{"compound": "Al₂GaN₃", "space_group": "I4/mmm", "system": "pressure: 5 GPa", "method": "PBEsol", "volume [Å³/atom]": 8.5}
{"compound": "hexagonal CoNiP", "method": "PBEsol", "volume [Å³/atom]": 10.4}
{"compound": "CdF₄Rb₂", "space_group": "I4/mmm", "system": "(001) in-plane biaxial strain of -0.8%", "method": "PBEsol", "volume [Å³/atom]": 19.0}
{"compound": "Cd₄Mg₂Se₅Te", "space_group": "Cm", "method": "PBEsol", "volume [Å³/atom]": 28.5}
{"compound": "zircon-type AsO₄Y", "space_group": "I4₁/amd", "expt.": "volume = 12.40 Å³/atom (diffraction)", "method": "PET-OMat-S (machine-learned potential)", "volume [Å³/atom]": 13.5}
{"compound": "C₃Ge₂Si₅", "space_group": "I-4m2", "system": "(001) in-plane biaxial strain of +0.8%", "method": "r²SCAN-L", "volume [Å³/atom]": 14.1}
{"compound": "Mg2Zr2Zn", "space_group": "I4/mmm", "method": "HSE06", "volume [Å³/atom]": 20.7}
{"compound": "Cd3ZnS4", "space_group": "I-42m", "method": "Stillinger-Weber (force field)", "volume [Å³/atom]": 23.5}
{"compound": "O₃SiSn", "space_group": "R-3", "method": "LDA", "remark": "doubtful: it relaxed to a cell whose proportions differ from the given one's by over 8%", "volume [Å³/atom]": 12.9}
{"compound": "MoP₂", "space_group": "Cmc2₁", "system": "(100) in-plane biaxial strain of +2%", "method": "HSE06", "volume [Å³/atom]": 14.8}
{"compound": "NaNCO", "space_group": "R3m", "expt.": "volume = 13.93 Å³/atom (diffraction)", "method": "r2SCAN", "volume [Å³/atom]": 13.8}
{"compound": "AgNiTi₄", "space_group": "P4/mmm", "method": "PBEsol", "volume [Å³/atom]": 15.4}
{"compound": "ZrIr", "space_group": "Cmcm", "expt.": "ZrIr (Pm-3m): volume = 18.26 Å³/atom (diffraction)", "method": "HSE06", "volume [Å³/atom]": 17.5}
{"compound": "Mg₂PbSb₄Si", "space_group": "I-4", "method": "PET-OMat-S (machine-learned potential)", "volume [Å³/atom]": 34.1}
{"compound": "C₄NbSi₂Ta", "space_group": "P3m1", "method": "PBEsol", "volume [Å³/atom]": 12.1}
{"compound": "AlB₂Ga₂P₅", "space_group": "R3m", "method": "HSE06", "volume [Å³/atom]": 16.8}
{"compound": "2H-AlCuO₂", "system": "(11-20) in-plane biaxial strain of -2.4%", "expt.": "unstrained AlCuO2 (P63/mmc): volume = 9.99 Å³/atom (diffraction)", "method": "r2SCAN", "volume [Å³/atom]": 9.6}
{"compound": "BaLaRu2Ge2", "space_group": "P4mm", "method": "vdW-DF-C09", "volume [Å³/atom]": 23.4}
{"compound": "BaO₃Sr₃", "space_group": "R3m", "method": "HSE06", "volume [Å³/atom]": 27.6}
{"compound": "stannite Ag₂CdSe₄Sn", "method": "HSE06", "volume [Å³/atom]": 28.2}
{"compound": "MgGaAlSe2Te2", "space_group": "P1", "method": "r2SCAN", "volume [Å³/atom]": 29.1}
{"compound": "zinc-blende LaN", "expt.": "LaN (Fm-3m): volume = 18.30 Å³/atom (diffraction)", "method": "r2SCAN", "volume [Å³/atom]": 22.0}
{"compound": "MgZn3O4", "space_group": "P-43m", "method": "PBEsol", "volume [Å³/atom]": 11.8}
{"compound": "Rh5Cd", "space_group": "P4/mmm", "system": "+1.2% uniaxial strain along [110]", "method": "HSE06", "volume [Å³/atom]": 14.4}